Simulation summary

1. Cu2NiSn (space group #59), +4.5% biaxial strain parallel to (001): PBEsol volume 13.8 Å³/atom [lab value: unstrained Cu2NiSn (Fm-3m): volume = 13.26 Å³/atom (diffraction)]